## Hf3Se5S, 2D slab
revPBE results
EA: 4.8 eV

## tetragonal FeNi2 [I4/mmm, #139]
PET-OMat-S (machine-learned potential) results
frequency of the lowest Γ-point optical mode (negative values denote imaginary frequencies): 174.5 cm⁻¹

## rock-salt PbSe [Fm-3m], S substituting for Se, 1 in 16
PBE results
lattice constant a: 6.206 Å
average bond length at the dopant site (6 nearest neighbors): 3.053 Å
volume change per atom: -0.604 %

## orthorhombic WP
MACE-MPA-0 (machine-learned potential) results
volume per atom: 15 Å^3/atom
measured: volume 14.39 Å³/atom (diffraction)

## 2H-PbI2 [P-3m1, #164]
LDA results
volume per atom: 39 Å^3/atom
measured: volume 41.79 Å³/atom (diffraction)

## GaAlN2 [Pmn21]
GW (G0W0 from PBE) results
calculated E_g: 4.4 eV

## cubic MgS [F-43m, #216]
PBE results
volume per atom: 23 Å^3/atom
measured: MgS (Fm-3m): volume 17.61 Å³/atom (diffraction)

## Heusler LiAg2Sn, (110) surface, 9.3 Å film
PBEsol results
vacuum work function: 4.2 eV

## trigonal Ca2NH [P-3m1, #164], (11-20) surface, 5.3 Å film
HSE06 results
calculated E_g: 1.2 eV

## orthorhombic Li8BC7 [Fmm2, #42], close pair
PBEsol results
M_tot per cell: 2 μB
maximum spin magnetic moment on a single atom: 0.234 μB
pair interaction energy (negative = attractive): -0.654 eV

## orthorhombic RuZnB4 [Pmm2, #25], V(B)^{×} (site 2 of 2), 24-atom cell
PBE results
mean density of states in a window of roughly ±0.4 eV centred on E_F: 0.355 states/eV per atom

## AuTlI4 [P21/c], sheet, 2 layers
HSE06@PBE results
calculated minimum direct energy gap: 0.939 eV